{"compound": "RhSi", "system": "(010) film, about 9 Å thick, with Co for the outermost Rh", "method": "GGA-PBE", "workfunction [eV]": 4.66}
{"compound": "Mg2CaI6", "system": "neutral Va(I) (next to 3 Mg) in a sheet, supercell size: 27 atoms, reference: pure elements", "method": "GGA-PBEsol", "defect formation energy [eV]": 3.46}
{"compound": "InBAs2", "space_group": "R3m", "system": "(11-20) surface, 3.8 Å film", "method": "GGA-PBEsol", "ionization energy [eV]": 5.33}
{"compound": "HfSSe", "space_group": "Cm, monoclinic", "system": "two-dimensional crystal, 2 monolayers", "method": "r²SCAN", "direction-averaged hole mass mh (harmonic mean) [mₑ]": 0.218}
{"compound": "Bi4P4TeS5", "space_group": "P2/m, monoclinic", "method": "GGA-PBEsol", "cell volume per atom [Å^3/atom]": 23.9}
{"compound": "GeSi3", "space_group": "R3m", "method": "r²SCAN", "cell volume per atom [Å^3/atom]": 20.7}
{"compound": "pyrite-type HAlO2", "system": "P(O), substitution level 1/16", "method": "PBE+D3", "remark": "doubtful: it includes the strain energy of another functional's geometry", "substitution energy E_sub [eV]": 8.71}
{"compound": "SnInAuAg5", "space_group": "I2_12_12_1, orthorhombic", "method": "PET-MAD-S 1.6 (machine-learned potential)", "heat of formation [eV atom⁻¹]": -0.02}
{"compound": "As4P", "space_group": "Cm, monoclinic", "method": "DFT-LDA", "electronic density of states near the Fermi level (within about 0.4 eV) [states/eV per atom]": 0.143}
{"compound": "AlGaInSb3", "space_group": "P3m1, trigonal", "system": "As(Sb) (next to 1 Al and 3 Ga), substitution level 1/12", "method": "GGA-PBEsol", "a [Å]": 4.412, "c-axis length [Å]": 10.78, "mean dopant-site bond length (CN = 4) [Å]": 2.542, "volume change per atom [%]": -1.780}
{"compound": "WMoSTe3", "space_group": "P3m1", "system": "Bi substituting for Mo, 1 in 4", "method": "rev-vdW-DF2", "a [Å]": 3.463, "c-axis length [Å]": 14.19, "mean dopant-site bond length (CN = 6) [Å]": 3.029, "volume change per atom [%]": 5.499}
{"compound": "PdRbCsBrCl5", "space_group": "Imm2, orthorhombic", "method": "DFT-LDA", "remark": "doubtful: it includes the strain energy of another functional's geometry", "heat of formation [eV atom⁻¹]": -1.49}
{"compound": "aluminum tantalate (AlTaO4)", "space_group": "C2/c, monoclinic", "system": "(010)-oriented surface, 5.0 Å thick film", "method": "RPBE", "ionization energy [eV]": 6.57}
{"compound": "rock-salt titanium carbide", "system": "(001)-oriented surface, 8.6 Å thick film", "method": "r²SCAN", "calculated electronic band gap [eV]": 0.00}
{"compound": "In4NP2As", "space_group": "R3m", "system": "(11-20) surface, 10.1 Å film", "method": "PET-OMat-S (machine-learned potential)", "surface formation energy [J m⁻²]": 0.37}
{"compound": "brucite-type H2FeO2", "observed": "H2FeO2 (Cmcm): volume 7.45 Å³/atom (diffraction)", "method": "rev-vdW-DF2", "cell volume per atom [Å^3/atom]": 8.0}
{"compound": "Pt2Li", "space_group": "Fd-3m, cubic", "method": "GGA-PBE", "remark": "doubtful", "electronic density of states near the Fermi level (within about 0.4 eV) [states/eV per atom]": 0.394}
{"compound": "CdZnS2", "space_group": "P3m1", "system": "(11-20) surface, 5.9 Å film", "method": "PET-OMAD-S (machine-learned potential)", "surface formation energy [J m⁻²]": 0.40}
{"compound": "ZrHfSi2O8", "space_group": "I-4m2, tetragonal", "method": "PBE0", "calculated largest eigenvalue gap in the neighborhood of the Fermi level [eV]": 7.253, "calculated energy gap between occupied and unoccupied states [eV]": 7.253}
{"compound": "sinoite (disilicon dinitride oxide)", "system": "(010)-oriented surface, 5.5 Å thick film", "method": "DFT-LDA", "E_vac − E_CBM [eV]": 4.08}
{"compound": "NbTaLiNaO6", "space_group": "R3, rhombohedral", "method": "GGA-PBEsol", "K0 [GPa]": 109}
{"compound": "In2Zn", "space_group": "I4/mcm, tetragonal", "system": "(101)-oriented surface, 6.5 Å thick film", "method": "DFT-LDA", "workfunction [eV]": 4.30}
{"compound": "MoWSSe3", "space_group": "Cm, monoclinic", "system": "Sb(S) (next to 1 Mo and 2 W), substitution level 1/4", "method": "r²SCAN", "remark": "doubtful: it includes the strain energy of another functional's geometry", "substitution energy E_sub [eV]": 2.73}
{"compound": "Co6Rh4PtIr", "space_group": "P1, triclinic", "method": "r²SCAN", "cell volume per atom [Å^3/atom]": 12.8}
{"compound": "Bi3Pb2Sr2Cl3", "space_group": "Cm, monoclinic", "method": "GGA-PBE", "cell volume per atom [Å^3/atom]": 35.0}
{"compound": "Ti2CN", "space_group": "P4/mmm", "system": "neutral Ti vacancy (next to 4 C and 2 N), 32-atom cell", "method": "GGA-PBE", "average displacement of first-nearest-neighbor atoms away from the defect site [Å]": 0.055, "maximum atomic displacement in the host lattice [Å]": 0.077}
{"compound": "hexagonal gadolinium oxide", "system": "(0001)-oriented surface, 11.7 Å thick film", "method": "r²SCAN", "remark": "doubtful: it includes the strain energy of another functional's geometry", "surface formation energy [J m⁻²]": 0.87}
{"compound": "Cd12Se9TeS2", "space_group": "Cm, monoclinic", "method": "GGA-PBE", "direction-averaged hole mass mh (harmonic mean) [mₑ]": 0.181, "enthalpy of mixing ΔH_mix from the Cm end members Cd4Se3Te and Cd4Se3S [meV atom⁻¹]": -2.211}
{"compound": "C11b PdTi2", "system": "(100)-oriented surface, 7.7 Å thick film", "method": "AM05", "electronic density of states near the Fermi level (within about 0.2 eV) [states/eV per atom]": 1.266}
{"compound": "Cd2SnF6", "space_group": "I4/mmm, tetragonal", "system": "(100)-oriented surface, 4.0 Å thick film", "method": "optB88-vdW", "ionization energy [eV]": 6.36}
{"compound": "boron phosphide (BP)", "space_group": "P-6m2, hexagonal", "system": "two-dimensional crystal, 3 monolayers", "observed": "bulk BP (F-43m): band gap 2.0 eV (298 K)", "method": "optB86b-vdW", "calculated electronic band gap [eV]": 0.79}
{"compound": "BeCd3S2Se2", "space_group": "P3m1", "system": "neutral S vacancy (next to 4 Cd), 32-atom cell", "method": "PBEsol+D3(BJ)", "calculated largest eigenvalue gap in the neighborhood of the Fermi level [eV]": 0.807, "calculated energy gap between occupied and unoccupied states [eV]": 0.807}